Crystal, Space group, System, Functional, Result, lab value
double perovskite Ca2AlTaO6, -, -, DFT-PBE, crystallographic density D_x 5.62 g/cm3; energy above the lowest-energy combination of other phases -9 meV/atom; cohesive energy 6.47 eV per atom, -
Na2Si5B50O18, "P1, triclinic", -, r2SCAN+rVV10, V/N 8.6 Å3/atom, -
Sb3O4Cl, "P2/c, monoclinic", -, r2SCAN+rVV10, shear modulus μ 20 GPa; tensile modulus 52 GPa, -
CoF3, "I4/mcm, tetragonal", -, r2SCAN+U, maximum magnetic moment on an individual atom 3.09 μB; magnetization 0.00 T; ferromagnetic stabilization energy relative to the lowest competing magnetic order -212 meV per magnetic atom, "CoF3 (rhombohedral VF3 type, R-3c): ordered moment 4.4 μB (for Co, neutron diffraction)"
Ta2TeSe2S, "P3m1, trigonal", -, rev-vdW-DF2, V/N 22.6 Å3/atom, -
K2ScIO6, "Fm-3m, cubic", -, DFT-PBE, enthalpy of formation -1.60 eV per atom, -
SrMn2GaGe, I4mm, -, DFT-r2SCAN, calculated E_gap 0.00 eV, -
Mn2IrPtAl, "Cmmm, orthorhombic", -, DFT-r2SCAN, enthalpy of formation -0.67 eV per atom, -
Ca2MgMoO6, "P21/c, monoclinic", -, r2SCANh, calculated smallest valence-to-conduction band separation at the same k-point 3.88 eV; crystallographic density D_x 4.31 g/cm3; energy above the lowest-energy combination of other phases 4 meV/atom, -
Zr5Sn3N, P63/mcm, -, DFT-r2SCAN, V/N 19.9 Å3/atom, -
Hf4Os3Ir, Im-3m, -, DFT-r2SCAN, K_0 231 GPa, -
elpasolite Cs2NaLaCl6, Fm-3m, -, DFT-r2SCAN, enthalpy of formation -2.47 eV per atom, "formation enthalpy -2391 kJ/mol (ideal cryolite (elpasolite), cubic, single crystal, 298 K, solution calorimetry with thermochemical cycle)"
K2NiPdF6, "P4/m, tetragonal", "double counting: following, kelvin: 600", "PBEsol+DMFT at 600 K, paramagnetic", DMFT bandgap E_g in the PM phase 4.0 eV; largest PM-state long-lived site magnetic moment along one axis calculated with DMFT 1.9 μB; largest equal-time local moment along one axis in DMFT 1.95 μB, -
β-TeI, C2/m, -, r2SCAN+D4, enthalpy of formation -0.09 eV per atom, "TeI (α, P-1): formation enthalpy -0.0412 eV/atom (298.15 K, vapour pressure)"
CsAuBrCl2, "I4/mcm, tetragonal", -, r2SCAN+rVV10, V/N 30.4 Å3/atom, -
2H-LiTaS2, "P63/mmc, hexagonal", -, DFT-r2SCAN, ε_elec from r2SCAN 10.90, -